With DFT-PBEsol, we obtain for Ni3Sn2Bi2 (space group C2/m) (+1.5% biaxial strain in the (001) plane, other dimensions held) a mean density of states in a window of roughly ±0.2 eV centred on E_F of 0.482 states/eV per atom, an E_strain of 5.446 meV atom⁻¹ and an average in-plane stress (tensile positive) of 3.043 GPa.

Calculations on TiCaBaO4 (space group I4mm) ((100) in-plane biaxial strain of +1.6%) with DFT-PBEsol yield a c-axis lattice parameter of 12.89 Å, a D_calc of 4.845 g/cm3, a mean distance to the closest neighbouring atom of 2.122 Å, a shortest Ba–neighbor distance in the first coordination shell of 2.535 Å, a maximum first-shell bond length around barium of 2.842 Å and a lattice strain perpendicular to the (100) planes of -0.864 %.

With DFT-PBEsol, we obtain for Au7TlO4 (space group C2/m) a harmonic average of the effective mass of holes over crystal directions of 0.260 m₀.

Calculations on SnSi3 (space group P3m1) (+3.6% uniaxial strain along [1-100]) with DFT-r2SCAN yield a cell length a of 4.125 Å, a c-axis lattice parameter of 6.658 Å, a D_calc of 3.514 g/cm3, a mean distance to the closest neighbouring atom of 2.430 Å, a shortest Sn–neighbor distance in the first coordination shell of 2.542 Å and a maximum first-shell bond length around tin of 2.611 Å.

In experiments on GaSb (F-43m), the band gap is 0.73 eV (zincblende, 300 K). Calculations on GaSb with DFT-HSE06 yield a calculated band gap E_g of 0.3 eV.

With DFT-PBEsol, we obtain for ordered NiSi0.25Ge0.75 (space group Pm) an average nearest-neighbor distance at the 10-coordinate Ni site of 2.528 Å.

With DFT-PBE, we obtain for Al3GaIn2N6 (space group Cm) ((001) in-plane biaxial strain of -3.6%) an E_strain of 32.44 meV atom⁻¹ and an average in-plane stress (tensile positive) of -11.99 GPa.

With DFT-PBEsol, we obtain for TaNb2CN2 (space group P-6m2) a formation energy from the elements of -1.0 eV atom⁻¹.

In the lab, SiO2 (P42/mnm) shows a volume of 7.75 Å³/atom (diffraction). With DFT-PBE, we obtain for stishovite (SiO2) (space group P42/mnm) a cell volume per atom of 8 A^3/atom.

With optB88-vdW, we obtain for Nb2TaC3 (space group Immm) a calculated band gap E_g of 0.0 eV.

With DFT-PBE, we obtain for a 2D slab of BiAsSe2Te a mean distance to the closest neighbouring atom of 2.825 Å, a vertical distance between the top and bottom atoms of 7.066 Å, a cell length a of 4.078 Å and an average nearest-neighbor distance at the 6-coordinate As site of 2.848 Å.

With rev-vdW-DF2, we obtain for InB2N2Sb (space group P3m1) (at 3 GPa) a cell volume per atom of 12 A^3/atom.

Calculations on Cr2Ca2O5 (space group Pbam) with DFT (LDA) (remark: not the ground state; doubtful: it includes the strain energy of another functional's geometry) yield a formation energy from the elements of -2.8 eV atom⁻¹.

Calculations on Ag3Ca3P2As (space group P-6) with PET-OMat-S (machine-learned potential) yield a c44 of 39.60 GPa.

Calculations on fergusonite TaLuO4 (space group C2/c) ((010) in-plane biaxial strain of -1%) with DFT-PBE yield a calculated E_g^dir of 4.189 eV.

With DFT-PBE, we obtain for Pd2SeTe (space group P-6m2) (+2% biaxial strain in the (0001) plane, other dimensions held) (remark: without LO-TO splitting) a highest-frequency Γ mode without LO–TO splitting of 168 cm-1.

With SevenNet-0 (machine-learned potential), we obtain for Ga2AsBi (space group P-4m2) ((110) in-plane biaxial strain of -0.75%) a lowest zone-center optical phonon frequency (negative if imaginary) of 57.20 cm-1.

Calculations on GaTiO3 (space group R3c) with DFT (LDA) yield a D_calc of 5.540 g/cm3, a mean distance to the closest neighbouring atom of 1.928 Å, a cell length a of 5.048 Å, a c-axis lattice parameter of 13.50 Å and an average nearest-neighbor distance at the 6-coordinate Ga site of 2.017 Å.

Calculations on ZrHf3CN3 (space group Pmm2) with DFT-PBEsol yield a cell volume per atom of 12 A^3/atom.

With WC, we obtain for AuCs2PBr6 (space group P4/mmm) a mean density of states in a window of roughly ±0.2 eV centred on E_F of 0.140 states/eV per atom.

Calculations on TiBa2Te4 (space group I4/mmm) with MACE-MPA-0 (machine-learned potential) yield a c44 of 13.17 GPa, a Poisson's ratio (Hill) of 0.313, a polycrystalline longitudinal sound velocity of 3.244 km s⁻¹, a transverse sound velocity v_t of the polycrystalline aggregate of 1.694 km s⁻¹ and a Debye characteristic temperature from elastic data of 169.9 K.

With PET-OMat-S (machine-learned potential), we obtain for Ni4Fe2GeSi (space group P4/mmm) (under biaxial strain of +2% in the (001) plane, other dimensions fixed) an E_strain of 9.733 meV atom⁻¹ and an average in-plane stress (tensile positive) of 6.483 GPa.

With MACE-MPA-0 (machine-learned potential), we obtain for ordered Sn0.125Ge0.875 (space group I-42m) a formation energy from the elements of 0.0 eV atom⁻¹.

With DFT-PBEsol, we obtain for Al2GaIn3Sb6 (space group P3m1) ((11-20) in-plane biaxial strain of -1%) a cell volume per atom of 31 A^3/atom.